Computed values

Sr2Bi2S5 (space group P-3m1) was studied in DD-RSH-CAM with spin-orbit coupling, where its calculated band-gap energy equals 1.42 eV.
Within r2SCAN+rVV10, orthorhombic VMgLiO<sub>4</sub> (space group Cmcm, orthorhombic) is found to have a calculated band-gap energy of 3.77 eV. Experiment gives it a band gap of 3.43 eV (powder, UV-Vis diffuse reflectance).
trigonal Pb<sub>2</sub>BO<sub>3</sub>Br (space group P321, trigonal) was studied in HSE06 hybrid DFT, where its calculated band-gap energy equals 4.26 eV. As measured, it has a band gap of 3.33 eV (UV absorption edge).
monoclinic TiYO<sub>3</sub>Br (space group C2/m, monoclinic) was studied in HSE06 hybrid DFT, where its calculated band-gap energy equals 4.38 eV.
Within HSE06 hybrid DFT, cubic NpBa<sub>2</sub>LiO<sub>6</sub> (space group Fm-3m, cubic) is found to have a calculated band-gap energy of 2.95 eV.
tetragonal Ta<sub>4</sub>MgLiO<sub>12</sub> (space group I4<sub>1</sub>md, tetragonal) was studied in r2SCAN meta-GGA, where its calculated band-gap energy equals 0.00 eV.
tetragonal Al<sub>9</sub>Nb<sub>3</sub>Ti<sub>4</sub> (space group P4/mmm, tetragonal) was studied in r2SCAN meta-GGA, where its calculated band-gap energy equals 0.00 eV.
Within HSE06 hybrid DFT, orthorhombic SnBa<sub>2</sub>P<sub>2</sub> (space group Pnma, orthorhombic) is found to have a calculated band-gap energy of 1.05 eV.
Within r2SCAN meta-GGA, tetragonal Ru<sub>2</sub>YP<sub>2</sub> (space group I4/mmm, tetragonal) is found to have a calculated band-gap energy of 0.00 eV.
K2HgCl2F2 (space group I4/mmm) was studied in evGW0, where its calculated band-gap energy equals 4.78 eV.
PbBiReO7 (space group R-3) was studied in HSE06 hybrid DFT, where its calculated band-gap energy equals 2.49 eV.
trigonal CdPbTeO<sub>6</sub> (space group P312, trigonal) was studied in an optimally tuned hybrid with spin-orbit coupling, where its calculated band-gap energy equals 2.64 eV.
Within r2SCAN+rVV10, rhombohedral Cd<sub>3</sub>Hg<sub>2</sub>Cl<sub>10</sub> (space group R-3m, rhombohedral) is found to have a calculated band-gap energy of 2.54 eV.
Within HSE06 hybrid DFT, Ra2AlNbO6 (space group Fm-3m) is found to have a calculated band-gap energy of 4.44 eV.
Within DD-r2SCANH with spin-orbit coupling, triclinic K<sub>4</sub>Mo<sub>3</sub>O<sub>12</sub>H<sub>2</sub> (space group P1, triclinic) is found to have a calculated band-gap energy of 7.73 eV.
Within HSE06 hybrid DFT, monoclinic HgCuCl<sub>3</sub> (space group C2/c, monoclinic) is found to have a calculated band-gap energy of 1.27 eV.